DFT results

Sn2Cd3S3Se2 (Imm2); r²SCAN; volume: 30.1 Å³/atom
Cs2KInF6 (No. 225), in the unit cell of Cs2KNiF6; PET-OMat-S (machine-learned potential); longitudinal speed of sound in a polycrystal: 4.101 km/s; transverse speed of sound in a polycrystal: 2.071 km/s; elastic Debye temperature: 259.2 K
CaSn4Se5 (No. 166), shear strain of +3.6% between the [0001] and [11-20] directions; HSEsol; theoretical smallest direct gap: 0.177 eV
NiAs-type titanium(II) selenide (No. 194); DFT-LDA (remark: without LO-TO splitting); highest zone-center phonon frequency: 284 cm-1
VCrMnGe (No. 216); r²SCAN (remark: doubtful); density of states within about 0.2 eV of the Fermi level: 0.521 states/eV per atom; mean Fermi velocity: 2.568 10⁵ m/s; spin polarisation near the Fermi level: -99.71 %; shear modulus (Hill average): 93.79 GPa; Young's modulus (Hill average): 241.6 GPa; elastic constant C11: 265.6 GPa
Yb2H3Br (No. 164); GGA-PBEsol (remark: 4f levels left out); hole mass (harmonic mean over directions): 0.184 m_e
ordered Mg0.2Hg0.8S0.6Se0.4 (No. 160); GGA-PBEsol; bulk modulus: 55 GPa
MgBi2O6 (No. 136), -1.5% uniaxial strain parallel to [110]; GGA-PBEsol; theoretical band gap: 0.00 eV; vs experimental value: MgBi2O6 (P42/mnm): optical gap 1.8 eV (at an unstated temperature, on a degenerate n-type polycrystal)
Pb2Cu2ZnO2S2 (No. 139); GGA-PBEsol; mean electron effective mass: 0.49 m_e
ScMnO3 (P21/c); MS1 (remark: not the ground state; doubtful: it includes the strain energy of another functional's geometry); formation energy: -2.83 eV/atom
ordered MgMo0.75W0.25N2 (No. 44), -2% biaxial strain parallel to (001); GGA-PBEsol; volume: 9.3 Å³/atom
Y6MoO12 (No. 148); r²SCAN (remark: doubtful); mean electron effective mass: 6.18 m_e